crystal	space group	case	lab value	theory	remark	result
La2Cu2Tl	Cmmm	-	-	r²SCAN	-	density 8.19 g cm⁻³; decomposition energy (negative if stable) 5 meV atom⁻¹; DOS at E_F 0.80 per eV per atom
Rb2SiAs2	Ibam	temperature: 300, mass of: Rb, mass: 300.0	-	Boltzmann equation in r²SCAN+rVV10, with Rb's mass set to 300	-	average lattice thermal conductivity at 300 K (BTE, r2SCAN) with the atomic mass of one element changed 1.33 W m⁻¹ K⁻¹; lattice thermal conductivity along the most conductive direction at 300 K (BTE, r2SCAN, atomic mass of one element changed) 2.61 W m⁻¹ K⁻¹; lattice thermal conductivity along the least conductive direction at 300 K (BTE, r2SCAN, one element's atomic mass modified) 0.59 W m⁻¹ K⁻¹; κ_lat anisotropy ratio (max/min) at 300 K from the r2SCAN phonon BTE with mass substitution on a single element 4.42; orientationally averaged lattice thermal conductivity κ_l at 300 K with monoisotopic elements and mass substitution on one species (Peierls–Boltzmann equation, r2SCAN) 1.34 W m⁻¹ K⁻¹; mean relative phonon linewidth at 300 K (BTE, r2SCAN, one element's mass changed) 2.59 %
HfTeSe	P3m1	-	-	optB86b-vdW	-	formation energy per atom -1.07 eV/atom
Sr2Au3Bi	Fmmm	-	-	r²SCAN	-	incompressibility 51 GPa
natrochalcite-type NaNi2H3S2O10	-	-	-	r²SCAN+U	-	average volume per atom 9.8 A^3/atom
ScNiBC	P4/nmm	-	-	r²SCAN, for the best-conducting or the mean polarisation	above a zero of ε1 at 0.47 eV that is too damped to count	lowest plasmon energy ħω_p (highest-conductivity or averaged polarization) 12.26 eV
ZnMnTi2O6	R3	-	-	r²SCAN+U	-	incompressibility 182 GPa
SiAsSe	Pnna	-	-	a photodiode's simulation (drift-diffusion, with HSE06's gap and AMSET on r²SCAN's bands)	-	photodiode f_3dB 0.89 GHz; bandwidth-efficiency product (BEP) 0.89 GHz; saturation photocurrent per unit area 42.9 A/cm²; quantum efficiency under 355 nm illumination 100 %
YSnGe	Cmcm	-	-	Eliashberg theory (on r²SCAN's linear response, with PBEsol's spin-orbit correction)	-	Sommerfeld constant from r2SCAN with any spin-orbit coupling correction included 4.31 mJ/(mol K²); superconducting transition temperature from anisotropic Eliashberg theory in r2SCAN, including any correction for spin-orbit coupling 0.8 K; λ_e-ph 0.47; superconducting T_c within the isotropic approximation to Eliashberg theory 0.7 K; r2SCAN London penetration depth λ_L in the clean limit, including any SOC correction 46 nm; r2SCAN superconducting coherence length in the clean limit, including any spin-orbit correction 1007 nm
BaIrIn4 (012) surface	Pmma	-	-	r²SCAN	-	work function φ 3.62 eV
MgSi16O32	P2/m	-	-	r²SCAN	-	average volume per atom 16.9 A^3/atom
Ca3(BO3)As	P6_3/mmc	-	-	r²SCAN	-	net magnetic moment μ 0.00 Bohr magnetons per atom
Zr2NiGa3	Cm	-	-	r²SCAN	-	300 K resistivity of 8-nm-wide square nanowires from r2SCAN, corrected for spin-orbit interaction where applicable 56.4 micro-ohm cm; Drude relaxation time at 300 K (r2SCAN, with any spin-orbit correction) 10.9 fs; phonon-limited electrical resistivity at 77 K from the Ziman formula 6.79 micro-ohm cm; unscreened free-carrier plasma energy (r2SCAN meta-GGA, any SOC correction included) 3.29 eV; relative increase in electron-phonon resistivity with temperature at 300 K in r²SCAN (spin-orbit correction included, if any) 0.358 % per K; resistivity anisotropy ρ_max/ρ_min (r2SCAN, with any spin-orbit correction) 1.74
barium gallate	P6_3	-	-	r²SCANh	-	net magnetic moment μ 0.00 Bohr magnetons per atom
La3Si6N11	P4bm	-	volume 12.59 Å³/atom (293 K, diffraction)	HSE06	-	average volume per atom 12.5 A^3/atom
lanthanum ditelluride	Pma2	-	-	r²SCAN+rVV10, for the best-conducting or the mean polarisation	-	threshold energy for interband transitions to give ε″ = 1 (most conductive or averaged polarisation) 0.48 eV